Calculated properties

TASK predicts that CdMgSeTe [I212121] has a harmonic mean of the directional hole effective masses of 0.483 mₑ.
HSE06 predicts that Co₂Fe₃ [C2/m] ((001) in-plane biaxial strain of +1.2%) has a net magnetization of 2.53 μB per atom.
LDA predicts that Cu2GeTe3 [Imm2] (remark: without LO-TO splitting) has an ω_max(Γ) of 218 cm-1.
PBEsol gives magnesium boronitride (Mg₃BN₃) [P4/mmm] (initialized in the P4/mmm phase) (remark: doubtful) a lattice thermal conductivity κ_L along c at 300 K of 10.97 W/(m·K).
PBEsol gives CsRbTl2Hg2S4 [P2] (+0.5% biaxial strain in the (001) plane) a strain energy of 0.082 meV atom⁻¹ and a half-trace of the in-plane stress tensor (compression negative) of 0.079 GPa.
PBEsol predicts that LaAlCN₂O₂ [P3m1] has a lowest zone-centre optic mode frequency (negative when imaginary) of -180.1 cm-1, a direction-averaged optical dielectric constant of 4.672, an orientationally averaged refractive index in the long-wavelength limit of 2.161 and a birefringence n_∥ − n_⊥ relative to the optic axis of 0.444.
r2SCAN+SOC gives TiRuGa [Imma] a DOS near E_F (about ±0.2 eV) of 1.063 states/eV per atom.
PBEsol gives Hf₂ZnC [P6₃/mmc] a B_0 of 132 GPa.
PBEsol gives Ag₂LiGaF₆ [Fm3̄m] a lowest zone-centre optic mode frequency (negative when imaginary) of -115.2 cm-1, a direction-averaged optical dielectric constant of 2.998, an orientationally averaged refractive index in the long-wavelength limit of 1.732 and a birefringence n_∥ − n_⊥ relative to the optic axis of 0.000.
optB88-vdW predicts that InGaAl₂Sb₂As₂ [Cm] (remark: doubtful: it includes the strain energy of another functional's geometry) has an E_f of -0.28 eV/atom.
BEEF-vdW predicts that lutetium orthoniobate (LuNbO₄) [F4̄3m] has a VRH Poisson's ratio of 0.427, a longitudinal wave speed c_L in a polycrystal of 5.263 km/s, a polycrystalline shear wave velocity of 1.881 km/s and an elastic Debye temperature θ_D of 201.1 K.
PBEsol predicts that LiSr₂CuO₄ [P4/mmm] has a stiffness matrix element C33 of 185.2 GPa, a stiffness matrix element C44 of 50.01 GPa, a VRH Poisson's ratio of 0.264, a longitudinal wave speed c_L in a polycrystal of 5.988 km/s, a polycrystalline shear wave velocity of 3.391 km/s and an elastic Debye temperature θ_D of 477.9 K.
PET-MAD-S 1.6 (machine-learned potential) predicts that Be2Hg2ZnS5 [I-4m2] has a mean atomic volume of 19.6 Å³/atom.
SCAN0 gives In₃AlAsSb₃ [Pm] a calculated minimum direct band gap of 0.886 eV.
optB88-vdW gives CuPd₂In [Fm3̄m] (in the unit cell of HfPd₂In) a lowest zone-centre optic mode frequency (negative when imaginary) of 78.00 cm-1.
HSE06 gives Pb₅SSe₂Te₂ [R3m] a calculated E_gap of 0.91 eV.
PBEsol gives CaIrNiP2 [I-4m2] (remark: without LO-TO splitting) an ω_max(Γ) of 376 cm-1.
Experiment gives unstrained PbTe (Fm-3m) a band gap of 0.32 eV (298 K). LDA predicts that lead monotelluride (PbTe) [P6₃/mmc] (uniaxial strain ε = -1.6% along [112̄0]) has a calculated E_gap of 0.00 eV.
r2SCAN gives TaNbTi₂C₃ [R3m] an E_f of -0.82 eV/atom.
PBEsol gives MgCd₄Se₅ [R3m] ((0001) in-plane biaxial strain of -2.4%) (remark: without LO-TO splitting) an ω_max(Γ) of 305 cm-1.
In the lab, unstrained Cr3Si (Pm-3n) shows a volume of 11.81 Å³/atom (diffraction). HSE06 predicts that A15 trichromium silicide ((001) in-plane biaxial strain of -3.6%) has a mean atomic volume of 10.4 Å³/atom.
WC gives YScO₂S [P4mm] a mean atomic volume of 16.6 Å³/atom.
r2SCAN predicts that ScBiOS₂ [Ima2] has a mean atomic volume of 19.0 Å³/atom.
PBEsol predicts that Zr2PdAg3In2 [P-4m2] has a mean atomic volume of 18.4 Å³/atom.
r2SCAN gives In₅PAs₄ [R3m] an E_f of -0.38 eV/atom.
PBEsol gives LiLa₂AuO₂Te₂ [P4̄m2] (+1.5% biaxial strain parallel to (001), zero out-of-plane strain) a strain energy of 5.059 meV atom⁻¹ and a half-trace of the in-plane stress tensor (compression negative) of 2.495 GPa.
PET-OMat-S (machine-learned potential) predicts that CaNi4O8 [R-3m] has a mean atomic volume of 12.1 Å³/atom.
r2SCAN+rVV10 predicts that Hf₃S [R3̄c] (in the unit cell of Ti₃S) has a DOS near E_F (about ±0.2 eV) of 0.446 states/eV per atom.
HSE06 gives indium orthoniobate (InNbO₄) [Pnc2] (+2.4% biaxial strain parallel to (001), zero out-of-plane strain) a calculated minimum direct band gap of 4.671 eV.
LDA predicts that AgCuHgSnSe4 [I-4] (remark: doubtful: it includes the strain energy of another functional's geometry) has an E_f of -0.16 eV/atom.
HSE06 predicts that epsilon-diindium trisulfide ((101̄0) in-plane biaxial strain of -0.5%) has a lowest zone-centre optic mode frequency (negative when imaginary) of 64.46 cm-1.
rVV10 predicts that LuHTeSe [Pm] has a mean atomic volume of 26.2 Å³/atom.